ordered Co₂Si₀.₂₅Ge₀.₇₅ (Imm2), under 4 GPa pressure / MACE-MPA-0 (machine-learned potential) / volume 11 Å³/atom
BiGaFe₃Mn₃ (P6̄m2), -3% [0001] uniaxial strain / PET-OMat-S (machine-learned potential) / volume 13 Å³/atom
rock-salt YbSe (Fm-3m), +1% biaxial strain in the (001) plane / TPSS / volume 26 Å³/atom [lab value: unstrained YbSe (Fm-3m): volume 22.67 Å³/atom (diffraction)]
NbTaC (P2/m), (001)-plane biaxial strain: +0.5% / PET-OMat-S (machine-learned potential) / volume 14 Å³/atom